Simulation summary

Task: estimate the DFT-r2SCAN result for the samarium bismuth titanium oxide Sm$_2$Bi$_2$Ti$_3$O$_{12}$ (I4/mmm).
Answer: electron mass m* in the basal (ab) plane 0.46 m₀

Task: estimate the r²SCAN+rVV10 result for the sodium neptunium iodide NaNpI$_6$ (R-3).
Answer: m*$_{DOS}$ (electrons) 5.0 m₀, N$_c$ at 300 K 2.8e+20 cm⁻³, E(next same-spin CB) − E(lowest CB) 0.01 eV, effective mass of a hole (m*$_h$) 9.3 m₀, hole DOS effective mass 11 m₀ and 300 K effective density of valence-band states N$_V$ 8.8e+20 cm⁻³

Task: estimate the DFT-r2SCAN result for Cs$_3$Er(PO$_4$)$_2$ (P-3m1).
Answer: nearest-neighbour P–O distance 1.53 angstrom, nearest-neighbour Er–O distance 2.23 angstrom and nearest-neighbour Cs–O distance 2.96 angstrom

Task: estimate the r²SCAN+rVV10 result for the barium copper tin antimonide BaCuSnSb (Cmcm).
Answer: formation energy from the elements -0.60 eV/atom

Q: What does DFT-r2SCAN give for AgAu (I41/amd)?
A: The C11 is 151 GPa, the C12 is 115 GPa, the C13 is 116 GPa, the C33 is 149 GPa, the C44 is 41.7 GPa and the C66 is 40.8 GPa.

Q: What does r²SCAN+U give for the strontium bismuth manganese oxide Sr$_3$BiMnO$_6$ (P2$_1$/c)?
A: The energy above the convex hull is 0.0 meV atom⁻¹, the calculated density is 6.14 g/cm³ and the SOC-corrected formation energy is -2.515 eV/atom.

Q: What does DFT-r2SCAN give for Pd8Al2Sn (Immm)?
A: The Sn 5p orbital occupancy per atom is 2.4 and the centroid of the occupied Sn 5p PDOS (E$_F$ = 0) is -4.25 eV.

Task: estimate the r²SCAN+rVV10 result for C$_7$H$_8$N$_4$ (P2$_1$2$_1$2).
Answer: avg. Bader vol. (C) 9.6 Å^3, avg. Bader vol. (H) 5.8 Å^3 and avg. Bader vol. (N) 13.8 Å^3

Task: estimate the r²SCAN+rVV10 result for Ca3Sc2Bi4 (C2/m).
Answer: L* 71, colour parameter a* 1, CIE b* 3 and C* 3

Q: What does DFT-r2SCAN give for the zirconium ruthenium boride Zr$_2$RuB$_6$ (Pbam)?
A: The interband imaginary permittivity ε″ at 3 eV is 15 and the interband imaginary permittivity ε″ at 5 eV is 10.

Q: What does DFT-r2SCAN give for the calcium iridium phosphide CaIr$_2$P$_2$ (P3$_2$21)?
A: The V/N is 17.8 Å^3/atom.
As measured, it has a volume of 17.74 Å³/atom (diffraction).

Task: estimate the DFT-HSE06 result for Pa$_2$H$_2$SeS$_2$ (R-3m).
Answer: highest Pa on-site moment magnitude within atom-centered spheres 0.75 μ_B

Q: What does DFT-r2SCAN give for intermetallic Pd$_3$Pt$_2$Cu (P4/mmm)?
A: The theoretical energy gap including spin-orbit interaction is 0.00 eV.

Q: What does DFT-r2SCAN give for Y3Ga3Ge2 (Cmcm)?
A: The first-neighbor distance r(Ga–Ga) is 2.35 angstrom, the nearest-neighbour Ga–Ge distance is 2.45 angstrom, the nearest-neighbour Y–Ga distance is 2.90 angstrom and the nearest-neighbour Y–Ge distance is 3.00 angstrom.

Q: What does r²SCAN+rVV10 give for the uranium tin selenide USn$_4$Se$_7$ (Cm)?
A: The U 6d contribution to N(E$_F$) in states per eV per U atom is 0.17, the U 5f contribution to N(E$_F$) in states per eV per U atom is 0.93, the Sn 5s contribution to N(E$_F$) in states per eV per Sn atom is 0.19, the Sn 5p contribution to N(E$_F$) in states per eV per Sn atom is 0.069 and the Se 4p contribution to N(E$_F$) in states per eV per Se atom is 0.21.

Task: estimate the DFT-r2SCAN result for intermetallic CaYAl$_6$ (Pmm2).
Answer: real dielectric function ε$_1$(633 nm) -8.0 and Im(ε) at 633 nm 33

Task: estimate the r²SCAN+rVV10 result for Ba3In2As4 (C2/c).
Answer: main component V$_{zz}$ of the EFG tensor at In 1.75 ×10²¹ V/m², electric field gradient asymmetry η at the indium nucleus 0.89, In quadrupolar coupling constant C$_Q$ (absolute value) 32.7 MHz and highest zero-field quadrupole resonance frequency of the In nuclei 5.09 MHz

Task: estimate the DFT-r2SCAN result for the lithium thallium ruthenium oxide LiTlRu$_2$O$_8$ (R-3).
Answer: magnitude of the Ru spin magnetic moment with spin-orbit coupling 0.39 μ_B and total spin moment (SOC included) 1.99 μB per formula unit

Q: What does r²SCAN+U give for the strontium indium plutonium oxide Sr$_2$InPuO$_6$ (P2$_1$/c)?
A: The magnitude of the Pu spin magnetic moment with spin-orbit coupling is 2.59 μ_B and the total spin moment (SOC included) is 2.84 μB per formula unit.

Task: estimate the DFT-r2SCAN result for NaCeP$_2$S$_6$ (P-1).
Answer: Ce 5d orbital occupancy per atom 1.7, Ce 4f orbital occupancy per atom 1.2, occupied Ce 4f band center relative to the valence band maximum -0.23 eV, P 3p orbital occupancy per atom 2.9, S 3p orbital occupancy per atom 4.6 and occupied S 3p band center relative to the valence band maximum -3.20 eV

Q: What does DFT-r2SCAN give for intermetallic Ca$_5$Pd$_2$In (I4/mcm)?
A: The compression modulus is 38 GPa.

Task: estimate the r²SCAN+U result for the manganese indium hafnium oxide MnIn$_2$HfO$_6$ (R3).
Answer: CBM effective mass 0.34 m₀

Task: estimate the DFT-r2SCAN result for the strontium copper phosphide Sr$_2$Cu$_6$P$_5$ (I4/mmm).
Answer: average net Bader charge per Sr atom 1.38 e, average net Bader charge per Cu atom 0.24 e and average net Bader charge per P atom -0.84 e

Task: estimate the r²SCAN+U result for NaNiRuF6 (C2/m).
Answer: Curie point temperature 28 K, mean-field ordering temperature 48 K, θ$_{CW}$ -29 K, magnon bandwidth 22 meV, magnon stiffness 101 meV Å² and exchange stiffness constant A$_{ex}$ 0.29 pJ/m